crystal	symmetry	system	lab value	functional	result
silicon dioxide (SiO2)	Ibam, no. 72	-	SiO2 (P3221): volume 12.58 Å³/atom (298 K, diffraction)	r2SCAN meta-GGA	average volume per atom 13 Å³ per atom
SmInS3 (samarium indium sulfide)	Pnma, no. 62	-	-	HSE06+D3	average volume per atom 20 Å³ per atom
SiB2O5	C2, no. 5	-	-	HSE06 hybrid DFT	theoretical min. direct gap 8.37 eV; crystallographic density Dx 2.78 g/cm3; energy above the convex hull of competing phases 75 meV/atom
BaAu2S2 (barium gold sulfide)	I41/amd, no. 141	temperature: 300	-	r2SCAN+rVV10	largest eigenvalue of κ_lat (r2SCAN, phonon BTE, T = 300 K) 1.88 W/m-K; isotopically pure average lattice thermal conductivity at 300 K (r2SCAN, BTE) 1.58 W/m-K; four-phonon contribution to the total scattering rate of heat-carrying phonons at 300 K (BTE, r2SCAN) 19.4 %; κ-weighted median phonon MFP (r2SCAN, BTE, 300 K) 9.1 nm; a-axis lattice thermal conductivity at 300 K (r2SCAN, phonon BTE) 1.88 W/m-K; lattice thermal cond. κ_latt ∥ b (T = 300 K, r2SCAN, Boltzmann eq.) 1.88 W/m-K
MgCr2O4	Cmcm	-	-	Boltzmann equation in r2SCAN+U	wave-like tunneling fraction of the lattice thermal conductivity at 600 K from the Boltzmann transport equation with r2SCAN+U 13.38 %; average frequency-normalised phonon broadening at 600 K from r2SCAN+U Boltzmann transport calculations 4.75 %
Mo2Si2O7	P-31m, no. 162	-	-	r2SCAN+U, Reuss's bound at 300 K	r2SCAN+U Reuss bulk modulus BR at 300 K 143.8 GPa
K3NaTa4O12	R3m	-	-	r2SCAN meta-GGA	r2SCAN electronic dielectric constant 4.81
CuAl2-type NiTa2	-	-	-	r2SCAN, quasi-harmonic to first order	average linear CTE at 300 K (r2SCAN) 6.2 ×10⁻⁶ K⁻¹; r²SCAN mean coefficient of linear thermal expansion (CLTE) between 300 and 1000 K 6.5 ×10⁻⁶ K⁻¹; r2SCAN-calculated mean Grüneisen constant at 300 K 1.64; constant-volume thermal pressure coefficient at 300 K from the r2SCAN functional 4.26 MPa/K
CuPtO3 (copper platinum oxide)	C2/m, no. 12	-	-	r2SCAN+U	bulk modulus B 203 GPa
Nb3InTe2I6	P3m1, no. 156	-	-	r2SCAN+rVV10	shear modulus G 12 GPa; elastic modulus 29 GPa
MgIn4ON4	Cmc21	-	-	r2SCAN+rVV10	shear modulus G 52 GPa; elastic modulus 137 GPa
AlGaHgGeAs4	P222, no. 16	-	-	HSE06 hybrid DFT	theoretical min. direct gap 0.17 eV